DFT results

WMoS4 [P-6m2] by optB88-vdW -> calculated band gap 0.82 eV; vs measured: WMoS4 (alloy, P63/mmc): band gap 1.4 eV (photoluminescence at ambient conditions)
gallium monotelluride (GaTe), 2D slab, with the lattice vectors of GaSe by HSE06 -> calculated band gap 1.58 eV
Pb2Si3C3Sn2 [P3m1] by rev-vdW-DF2 -> calculated band gap 0.00 eV
2H-CuGaO2 [P63/mmc] by HSE06+D3(BJ) -> calculated band gap 2.22 eV; vs measured: CuGaO2 (phase not stated): optical gap 3.6 eV (direct absorption edge, at F and L points)
VWC2 [Pmm2] by PBE -> calculated band gap 0.00 eV
W2SeTe3 [P3m1], -0.8% biaxial strain in the (0001) plane by r2SCAN -> calculated band gap 0.77 eV
TiV2NbO8 [Cmm2], -1% [001] uniaxial strain by PBE -> calculated band gap 0.00 eV
Pb2SiGeO8 [Pm] by HSE06@PBE (remark: doubtful: the step to a band edge, which was taken from another method's bands, may not hold here) -> calculated band gap 0.00 eV